Computed values

trigonal ordered MoSTe0.5Se0.5 (P3m1, No. 156) was studied in rev-vdW-DF2, where its lattice constant a equals 3.290 Å, its lattice constant c equals 25.72 Å, its density equals 6.371 g/cm³, its mean distance to the nearest neighbour equals 2.493 Å, its shortest distance from Te to its first shell of neighbours equals 2.715 Å and its longest distance from Te to its first shell of neighbours equals 2.716 Å.

Within PET-OMat-S (machine-learned potential), VSi (Cmmm) is found to have a formation energy of -0.3 eV per atom.

Hf3TiO8 (P-4m2) (on the lattice of Hf3ZrO8) was studied in GGA-PBEsol (remark: without LO-TO splitting), where its highest zone-center phonon equals 675 cm⁻¹.

trigonal ordered Mg0.5Zn0.5O (P-3m1, No. 164) (-1.2% uniaxial deformation along [11-20]) was studied in GGA-PBEsol, where its calculated smallest direct gap equals 1.899 eV. When Mg0.5Zn0.5O (alloy, P63mc) is measured, the band gap is 4.5 eV (film).

Within MACE-MPA-0 (machine-learned potential), brownmillerite Sr2In2O5 (Ima2, No. 46) (-0.8% uniaxial deformation along [100]) is found to have a volume of 16 Å³ per atom. In the lab, unstrained Sr2In2O5 (Ima2) shows a volume of 15.46 Å³/atom (diffraction).

orthorhombic KPtCoF5 (Imma, No. 74) was studied in PBE+U, where its largest spin moment on one atom equals 2.770 μB.

Within LDA, hexagonal InS (indium monosulfide) (P63mc, No. 186) is found to have a volume of 26 Å³ per atom. In the lab, InS (Pnnm) shows a volume of 23.29 Å³/atom (diffraction).

Within r²SCAN+rVV10, orthorhombic SnTeO4 (Pnma, No. 62) is found to have a calculated smallest direct gap of 2.173 eV.

Within PET-OMat-S (machine-learned potential), L10 PtMn (+3% uniaxial deformation along [001]) (remark: doubtful: it relaxed to a cell whose proportions differ from the given one's by over 8%) is found to have a volume of 15 Å³ per atom. In experiments on unstrained PtMn (P4/mmm), the volume is 14.66 Å³/atom (diffraction).

orthorhombic W5GeSi2 (Ima2, No. 46) was studied in PET-MAD-S 1.6 (machine-learned potential), where its volume equals 14 Å³ per atom.

Zr6VTe2 (P-62m) was studied in RPBE, where its density of states within about 0.2 eV of the Fermi level equals 0.947 states/eV per atom.

Within GGA-PBEsol, NbWAl10 (P312) (+1.5% biaxial strain in the (0001) plane, other dimensions held) is found to have an energy relative to the unstrained cell of 6.102 meV/atom and a mean in-plane stress, positive in tension of 3.971 GPa.

Within GGA-PBE, Hg8S7Se (P3m1) (remark: doubtful: it includes the strain energy of another functional's geometry) is found to have a formation energy of -0.1 eV per atom.

orthorhombic TiNbSi2 (Immm, No. 71) (-3.6% uniaxial deformation along [010]) was studied in r²SCAN, where its calculated band gap equals 0.0 eV.

Within LDA, hexagonal BN (boron nitride) (P-6m2, No. 187) (+3% uniaxial deformation along [11-20]) (remark: without LO-TO splitting) is found to have a highest zone-center phonon of 1355 cm⁻¹. When unstrained BN (hexagonal, AA' stacking, P63/mmc) is measured, the highest zone-centre phonon is 1367 cm⁻¹ (infrared spectroscopy).

cubic ZrNF (zirconium nitride fluoride) (F-43m, No. 216) was studied in GGA-PBEsol (remark: without LO-TO splitting), where its highest zone-center phonon equals 521 cm⁻¹.

tetragonal ReMoO6 (P4212, No. 90) (-3% biaxial (100) strain at constant perpendicular cell length) was studied in GGA-PBEsol, where its density of states within about 0.4 eV of the Fermi level equals 0.150 states/eV per atom, its energy relative to the unstrained cell equals 27.03 meV/atom and its mean in-plane stress, positive in tension equals -11.79 GPa.

rhombohedral ScBiMn2O6 (R3, No. 146) (+2.4% uniaxial deformation along [0001]) was studied in GGA-PBE, where its magnetic moment equals 0.8 μB per atom.

Within vdW-DF-cx+U, cubic VO2 (vanadium dioxide) (Fm-3m, No. 225) is found to have a magnetic moment of 0.3 μB per atom.

orthorhombic GdNiGa2Al2 (Cmcm, No. 63) was studied in PBE+U, where its magnetic moment equals 0.0 μB per atom.

Within PET-OMAD-S (machine-learned potential), rhombohedral ordered Hf0.5Ti0.5N (R3m, No. 160) is found to have a lowest optical phonon at the zone centre (negative if imaginary) of 133.1 cm⁻¹.

Within GGA-PBE, tetragonal ordered Zr0.5Ti0.5O2 (I-4m2, No. 119) (-3% uniaxial deformation along [001]) is found to have a lowest optical phonon at the zone centre (negative if imaginary) of -190.6 cm⁻¹.

orthorhombic PbSnSSe (Pmm2, No. 25) was studied in GGA-PBE, where its lattice constant a equals 4.256 Å, its lattice constant b equals 6.037 Å, its lattice constant c equals 4.300 Å, its density equals 6.566 g/cm³, its mean distance to the nearest neighbour equals 2.901 Å and its shortest distance from Sn to its first shell of neighbours equals 2.894 Å.

Within GGA-PBEsol, cubic potassium antimonide (Fm-3m, No. 225) is found to have a lattice constant a of 8.370 Å, a density of 2.708 g/cm³, a mean distance to the nearest neighbour of 3.624 Å, a shortest distance from Sb to its first shell of neighbours of 3.624 Å and a longest distance from Sb to its first shell of neighbours of 3.624 Å. In experiments on it, a = 8.493 Å (powder) and the density is 2.59 g/cm³ (cubic, X-ray density).

CuSn3O4 (P4mm) was studied in LDA, where its volume equals 15 Å³ per atom.

Within r²SCAN+rVV10, monoclinic SnSi11 (C2, No. 5) (in the unit cell of GeSi11) (remark: doubtful) is found to have an electron effective mass of 0.26 electron masses.

Within GGA-PBEsol, tetragonal Cd2ZnS2Se (I-4m2, No. 119) (under biaxial strain of +1% in the (001) plane) (remark: without LO-TO splitting) is found to have a highest zone-center phonon of 288 cm⁻¹.

Within GGA-PBE, rhombohedral BaAl2PbO6 (R32, No. 155) (external pressure of 3 GPa) is found to have a lattice constant a of 5.430 Å, a lattice constant c of 13.47 Å, a density of 7.163 g/cm³, a mean distance to the nearest neighbour of 2.033 Å, a shortest distance from Pb to its first shell of neighbours of 2.229 Å and a longest distance from Pb to its first shell of neighbours of 2.229 Å.

Within GGA-PBEsol, Sr2HfSnO6 (Fm-3m) is found to have a lattice constant a of 8.155 Å, a density of 6.961 g/cm³ and a mean distance to the nearest neighbour of 2.208 Å.

Within GGA-PBEsol, R8 Ge (R-3) is found to have a volume of 21 Å³ per atom. In the lab, Ge (Fd-3m) shows a volume of 22.64 Å³/atom (298 K, diffraction).

monoclinic GeZr2O6 (C2, No. 5) was studied in GGA-PBE, where its formation energy equals -2.7 eV per atom.

orthorhombic Zn3Ga (Immm, No. 71) (under biaxial strain of +1% in the (001) plane) was studied in MACE-MPA-0 (machine-learned potential), where its volume equals 16 Å³ per atom.